Computed values

At the PET-OMAD-S (machine-learned potential) level, MgCd3HgSeTe4 (No. 8) shows a bulk modulus of 40 GPa. At the DFT-r2SCAN level, InGaAl2P4 (No. 111) (+2.4% [001] uniaxial strain) shows a frequency of the lowest Γ-point optical mode (negative values denote imaginary frequencies) of 82.75 cm^-1. According to DFT-HSE06, Ag2TlGaSSe3 (No. 1) has a computed minimum direct energy gap of 0.817 eV and a hole effective mass (harmonic mean over directions) of 0.260 m₀. At the DFT-PBEsol level, scheelite LuNbO4 (I41/a) shows a mean atomic volume of 11.7 Å³/atom. According to DFT (LDA), L12 Pt3Cd (biaxial ε_∥ = -0.8%, (001) plane) has a density of electronic states g(E) within roughly 0.2 eV on either side of the Fermi level of 0.867 states/eV per atom, an average Fermi velocity of 4.530 10⁵ m/s, a strain energy per atom of 1.201 meV/atom and an avg. in-plane stress (+ = tension) of -1.695 GPa. At the DFT-HSE06 level, LaIrGe (No. 194) shows a computed E_gap of 0.00 eV. Measurements on LaIrGe (tI12 (LaPtSi), I41md) find a band gap of 0 eV (a metal, no gap). At the optB88-vdW level, MnS2 (No. 166) (biaxial ε_∥ = +1.2%, (0001) plane) shows a computed E_gap of 0.00 eV. As measured, unstrained MnS2 (Pa-3) has a band gap of 2.0 eV (approximate value quoted from Zhou et al.). At the DFT-PBEsol level, WMnNiAl (No. 216) shows a bulk modulus of 242 GPa. According to DFT-PBEsol, Cd3HgZn2Te6 (No. 8) has a polycrystalline transverse sound velocity of 1.640 km s⁻¹ and a Debye temperature Θ_D from the average sound velocity of 172.5 K. According to PET-OMAD-S (machine-learned potential), CdSnZn2Te4 (No. 82) has a frequency of the lowest Γ-point optical mode (negative values denote imaginary frequencies) of 24.92 cm^-1. At the rev-vdW-DF2 level, CsK2Br3 (No. 71) shows a relative total energy (P-3m1 phase taken as zero) of 11.15 meV/atom. At the DFT-r2SCAN level, SnGeO4 (I-4m2) (-1% biaxial strain in the (001) plane) shows a strain energy per atom of 2.245 meV/atom and an avg. in-plane stress (+ = tension) of -2.777 GPa. At the DFT-r2SCAN level, HfZr2C3 (No. 156) (biaxial ε_∥ = +1.6%, (0001) plane) shows a strain energy per atom of 6.130 meV/atom and an avg. in-plane stress (+ = tension) of 3.703 GPa. At the MACE-MPA-0 (machine-learned potential) level, RbAuH2I4 (No. 23) shows a mean atomic volume of 35.5 Å³/atom. According to DFT (LDA), wurtzite ZnTe (No. 186) (at 2 GPa) has a mean atomic volume of 25.8 Å³/atom. Experiment gives ZnTe (P63mc) at ambient pressure a volume of 27.59 Å³/atom (diffraction). According to HSE12, PtMn (No. 221) (with the lattice vectors of NiMn) (remark: without LO-TO splitting) has a top zone-centre optical mode of 291 cm^-1.